Calculated properties

K₄TlCs₃S₄ (space group Pm) was studied in r²SCAN (remark: doubtful), where its directionally averaged hole effective mass (harmonic mean) equals 1.947 m_e. Within r²SCAN+SOC, gallium incorporated on the tin sublattice (Ga_Sn) (site 1 of 2) in Sn₃InTe₄ (space group P4/mmm) (1 in 12) is found to have a density of electronic states g(E) within roughly 0.4 eV on either side of the Fermi level of 0.278 states/eV per atom. Within r²SCAN, a neutral gallium vacancy (V_Ga) (next to 2 As and 2 Sb) in ordered GaP₀.₂₅As₀.₅Sb₀.₂₅ (space group Amm2) (32-atom cell, from the pure elements) is found to have an E_f of 2.1 eV. The (110) surface of Sc3RhNi2 (space group P4/mmm) (8.9 Å film) was studied in r²SCAN, where its vacuum work function equals 3.8 eV. Within HSE06, the 1T-PdSe₂(112̄0) surface (space group P3̄m1) (5.6 Å film) is found to have a density of electronic states g(E) within roughly 0.2 eV on either side of the Fermi level of 0.260 states/eV per atom. Within r²SCAN, K₃N (space group P6₃/mcm) is found to have a lattice parameter a of 7.747 Å and a lattice parameter c of 7.212 Å. When K3N (P63/mcm) is measured, a = 7.798, c = 7.592 Å (diffraction). Within HSE06, Ni substituting for Co (site 2 of 2) in Fe3Co4 (space group R-3m) (1 in 16) is found to have a density of electronic states g(E) within roughly 0.4 eV on either side of the Fermi level of 0.250 states/eV per atom, a spin polarization near E_F of -18.44 %, a net magnetic moment of the simulation cell (spin only) of 65.97 μB and a largest atomic spin magnetic moment of 3.324 μB. Within optB86b-vdW+U, the TiSiO₄(100) surface (space group P4̄2₁m) (10.9 Å film) is found to have a conduction band minimum below the vacuum level of 5.5 eV. the SnTaSe₂(112̄0) surface (space group P6̄m2) (10.2 Å film) was studied in HSE06, where its calculated band gap E_g equals 0.0 eV. the Pd₃V(0001) surface (space group P6₃/mmc) (8.8 Å film) was studied in HSE06 (remark: doubtful: the cells may be in different spin or electronic states, so their differences needn't come from the stated change), where its net spin moment equals 0.5 μB per atom. Within PBEsol+DMFT, the (110) surface of TaPd (space group P4/mmm) (3.9 Å film) is found to have a maximum PM-phase persistent d-shell moment of 0.026 μB, a maximum instantaneous local moment of a d shell of 0.796 μB and a quasiparticle mass renormalisation of 1.012. the Zr₄Mg₃(101) surface (space group I4/mmm) (9.1 Å film) was studied in HSE06, where its density of electronic states g(E) within roughly 0.2 eV on either side of the Fermi level equals 0.765 states/eV per atom. SnZrHf₄N₈ (space group Amm2) was studied in HSE06, where its calculated band gap E_g equals 1.0 eV. Ca2Ti3PbO10 (space group P-1) was studied in PBEsol, where its density ρ equals 4.712 g/cm^3, its mean nearest-neighbour distance equals 1.908 Å, its lattice parameter a equals 5.530 Å, its length of lattice vector b equals 5.887 Å, its lattice parameter c equals 7.263 Å and its average distance d_avg from Ti to the 4 nearest atoms equals 1.862 Å. the CoAsTe(001) surface (space group P2₁3) (8.9 Å film) was studied in PBEsol, where its valence band maximum below the vacuum level equals 4.7 eV. Within mBEEF, a neutral hafnium vacancy (V_Hf) (14-fold site) in Ga₂RuHf₆ (space group P6̄2m) (27-atom cell, from the pure elements) (remark: doubtful: it includes the strain energy of another functional's geometry) is found to have an E_f of 3.1 eV. Within r²SCAN, rutile-type IrO₂ is found to have a lattice parameter a of 4.487 Å and a lattice parameter c of 3.162 Å. As measured, it has a = 4.49, c = 3.14 Å (rutile). Within HSE06, the CdPb₂S₃(001) surface (space group Cmcm) (11.7 Å film) is found to have a calculated minimum direct band gap of 2.260 eV. Within r²SCAN, arsenic incorporated on the nitrogen sublattice (As_N) in cubic antiperovskite Sr₃NBi (1 in 7) is found to have a ΔE_sub of 0.2 eV. Within HSE06, the hexagonal YH₃O₃(101̄0) surface (10.8 Å film) is found to have a distance between the top and bottom atomic planes of the slab of 10.98 Å and a minimum nearest-neighbour distance of 0.959 Å. A 2D form of HfSnSe₃ (space group P2₁/m) (2 layers) was studied in rVV10, where its cleaving energy equals 0.4 J/m2. The (010) surface of VTaO4 (space group P21/c) (7.0 Å film) was studied in LDA, where its net spin moment equals 0.3 μB per atom. NbMo2CrC2 (space group P3m1) was studied in r²SCAN, where its lattice parameter a equals 3.029 Å and its lattice parameter c equals 9.219 Å. Within LDA, a neutral copper antisite on the silicon site (Cu_Si) (site 1 of 2) in Cu₂Si (space group P6̄2m) (27-atom cell) is found to have a density of electronic states g(E) within roughly 0.4 eV on either side of the Fermi level of 0.266 states/eV per atom. Within PBEsol, the Hf₃Se(100) surface (space group I4̄) (10.8 Å film) is found to have a mean nearest-neighbour distance of 2.703 Å, a distance between the top and bottom atomic planes of the slab of 10.22 Å and a minimum nearest-neighbour distance of 2.604 Å. A neutral hydrogen vacancy (V_H) (site 2 of 2) in BaH₄P₂O₈ (space group Pccn) (60-atom cell) was studied in PBEsol+SOC, where its net magnetic moment of the simulation cell (spin only) equals 1.001 μB, its largest atomic spin magnetic moment equals 0.453 μB and its largest single-atom μ_orb (magnitude) equals 0.003 μB. Arsenic incorporated on the germanium sublattice (As_Ge) in AuLaGe (space group P6̄m2) (1 in 12) was studied in r²SCAN, where its density of electronic states g(E) within roughly 0.4 eV on either side of the Fermi level equals 0.526 states/eV per atom. Ti₃GeC (space group Cmcm) was studied in vdW-DF2, where its density of electronic states g(E) within roughly 0.2 eV on either side of the Fermi level equals 0.657 states/eV per atom. Within HSE12, the PdCoZr₄(101) surface (space group P4/mcc) (6.2 Å film) (remark: doubtful: it includes the strain energy of another functional's geometry) is found to have an E_surf of 1.8 J/m2. Re substituting for Nb in Ba3SrNb2O9 (space group P-3m1) (25% Re) was studied in LDA, where its net magnetic moment of the simulation cell (spin only) equals 1.972 μB and its largest atomic spin magnetic moment equals 1.148 μB. Within AM05, calcium incorporated on the strontium sublattice (Ca_Sr) (next to 12 Rh and 6 Zn) in Zn₅Rh₅Sr₂ (space group Pmmm) (1 in 4) (remark: doubtful: it includes the strain energy of another functional's geometry) is found to have a ΔE_sub of 0.0 eV. Tantalum incorporated on the chromium sublattice (Ta_Cr) in AlCr₂C MAX phase (space group P6₃/mmc) (1 in 16) was studied in PBEsol+DMFT, where its maximum PM-phase persistent d-shell moment equals 0.508 μB and its maximum instantaneous local moment of a d shell equals 1.991 μB.